Simulation summary

InGa₆N₄Sb₃ [Cm]
functional: PBEsol
density of electronic states g(E) within roughly 0.4 eV on either side of the Fermi level: 0.242 states/eV per atom

V₂Rh₃Ir₃ [P6̄m2]
functional: r²SCAN+SOC
formation energy per atom: -0.49 eV/atom

La3CuN3 [P4/mmm]
functional: vdW-DF
cell volume per atom: 18.7 Å³ per atom

La3AuGa2 [P4/mmm], -0.75% biaxial strain in the (001) plane
functional: LDA
density of electronic states g(E) within roughly 0.2 eV on either side of the Fermi level: 0.827 states/eV per atom
ΔE vs. the undeformed cell: 0.752 meV atom⁻¹
average in-plane stress (tensile positive): -0.422 GPa

BaEu₅Ca₂Mg₄ [I4/mmm]
functional: MACE-MPA-0 (machine-learned potential)
cell volume per atom: 37.4 Å³ per atom

SnSi₃Ge₆ [Cm]
functional: SevenNet-0 (machine-learned potential)
cell volume per atom: 23.5 Å³ per atom

RbSiH3 [P21/m]
functional: HSE06
calculated energy gap: 2.85 eV

TiNbCN [P4/mmm], constrained to the ZrNbCN lattice
functional: PBEsol+DMFT
max. long-lived d moment (PM state): 0.124 Bohr magnetons
largest equal-time local magnetic moment of any d shell: 1.642 Bohr magnetons
m*/m_band: 1.159

Cd6HgS6Se [R3m]
functional: PBEsol
harmonic mean of the directional hole effective masses: 0.205 m0
isotropic shear modulus μ (Hill approximation): 17.03 GPa
isotropic Young's modulus in the Voigt–Reuss–Hill (VRH) scheme: 46.65 GPa
elastic stiffness c11: 88.37 GPa
elastic stiffness c12: 48.25 GPa

chalcopyrite MgSiN₂, +4.5% strain applied along the [110] axis
functional: PBEsol0
calculated energy gap: 5.48 eV
observed: unstrained MgSiN2 (wurtzite-type superstructure, orthorhombic, Pna21): band gap = 5.6 eV (powder, X-ray absorption and emission spectroscopy)

V₄NbC₄ [I4/m]
functional: GFN1-xTB (tight binding)
B_0: 188 GPa

Mo₂SSe₂Te [R3m], +2.4% (0001) biaxial strain, out-of-plane dimension fixed
functional: HSE06+D3(BJ)
calculated energy gap: 0.42 eV